Calculated properties

When the (210) surface of MgPtSi [Pnma] is calculated with r2SCAN meta-GGA, the work function is 4.33 eV. When TaVHgC [P-3m1] is calculated with r2SCAN meta-GGA, the net magnetic moment is 0.00 μB/atom. When Ag7CrO12 [F-43m] is calculated with r2SCAN meta-GGA, the theoretical band gap is 0.00 eV. We ran r2SCAN meta-GGA on the (001) surface of SrSc2Hf2N5 [C2/m] and found that its work function is 2.25 eV. When a (011) slab of K4P2O6·4H2O [Cc] is calculated with r2SCAN meta-GGA, the surface energy is 0.41 J/m2. When a (010) slab of Fe3Al3Si2 [P1] is calculated with r2SCAN meta-GGA, the adsorption energy of whole NH3 in r2SCAN is -1.04 eV. We ran r2SCAN meta-GGA on Ag2S [P43212] and found that its theoretical band gap is 0.00 eV. In the lab, Ag2S (α, monoclinic) shows a band gap of 1.0 eV (298 K, approximate value). When HfRh6Ga5 [Cmmm] is calculated with r2SCAN meta-GGA, the volume is 14.1 Å³/atom. We ran the study of a defect (r2SCAN, along one configuration coordinate) on an indium-for-tin substitution in BaSnS2 [P2_1/c] and found that its room-temperature width of the acceptor's emission band is 0.45 eV and its defect's Huang-Rhys factor is 30.0. When Ni2Pt9CuZn3Al [P4/mmm] is calculated with r2SCAN meta-GGA, the volume is 14.1 Å³/atom. We ran RPBE on a (001) slab of NiCo4Te10 [C2/m] (slab: large) and found that its adsorption energy of F by RPBE is 0.28 eV. When Ce3ON3 [I-43m] is calculated with r2SCAN meta-GGA, the formation energy is -1.93 eV/atom. When Pb2MoO4(SO4) [I-4] is calculated with r2SCAN+rVV10, the density is 6.63 g/cm³, the energy above competing phases is 27 meV/atom and the cohesive energy is 4.97 eV/atom. When a (110) slab of YHfN2 [P4/mmm] is calculated with r2SCAN meta-GGA, the work function is 1.59 eV. We ran r2SCAN meta-GGA on ScZrMnAl2Si [Cmc2_1] and found that its net magnetic moment is 0.00 μB/atom. When BaPdCu [Imma] is calculated with r2SCAN+rVV10, the shear modulus is 20 GPa and the Young's modulus is 54 GPa. When the neutral niobium vacancy in Hf16Nb17Ge15 [Cm] (Nb-rich growth conditions) is calculated with r2SCAN meta-GGA, the formation energy is 0.40 eV. We ran r2SCAN meta-GGA on Y2AlIrMo2O12 [P2_1] and found that its volume is 11.4 Å³/atom. When Fe20Ga3B6 [Fm-3m] is calculated with r2SCAN meta-GGA, the bulk modulus is 178 GPa. When Zn12As7Te2 [C2/m] is calculated with DFT (PBEsol), the shear modulus is 25 GPa and the Young's modulus is 66 GPa. We ran r2SCAN+rVV10 on a (001) slab of KNaCa3Co8Ge8 [I4mm] and found that its surface energy is 0.22 J/m2. When Ba5Sb2O2 [P4/mmm] is calculated with HSE06 hybrid DFT, the theoretical band gap is 0.88 eV. When ordered PbSnSe1.8S0.2 [P4/m] is calculated with vdW-DF3-opt2, the volume is 28.0 Å³/atom. When AgUVO6 [P2_1/c] is calculated with r2SCAN+rVV10, the shear modulus is 26 GPa and the Young's modulus is 68 GPa. When HgAl2S3 [P-3m1] is calculated with r2SCAN meta-GGA, the volume is 22.1 Å³/atom. When a (110) slab of RhAl2 [I4/mmm] is calculated with r2SCAN meta-GGA, the surface energy is 1.16 J/m2. When the hydrogen interstitial in Sm6Ge2RuS14 [P3] is calculated with the study of a defect (r2SCAN, against HSE06's band edges), the defect's formation energy in mid-gap, under the growth that favours it is 1.55 eV. When Zr5Ge4 [R3] is calculated with r2SCAN meta-GGA, the net magnetic moment is 0.00 μB/atom. We ran r2SCAN meta-GGA on LiLuO2 [I4_1/amd] and found that its density is 7.45 g/cm³, its energy above competing phases is 8 meV/atom and its cohesive energy is 6.03 eV/atom. When TiMn2Co4Sb3 [I-4m2] is calculated with r2SCAN meta-GGA, the density is 8.24 g/cm³, the energy above competing phases is 41 meV/atom, the cohesive energy is 4.05 eV/atom and the states at Fermi level is 0.30 per eV per atom. When Ac2Si2S7 [P21/c] is calculated with r2SCAN meta-GGA, the net magnetic moment is 0.00 μB/atom. When Ba5Ru2O9Cl2 [P63/mmc] is calculated with r2SCAN+rVV10, the volume is 20.2 Å³/atom. As measured, it has a volume of 20.60 Å³/atom (diffraction).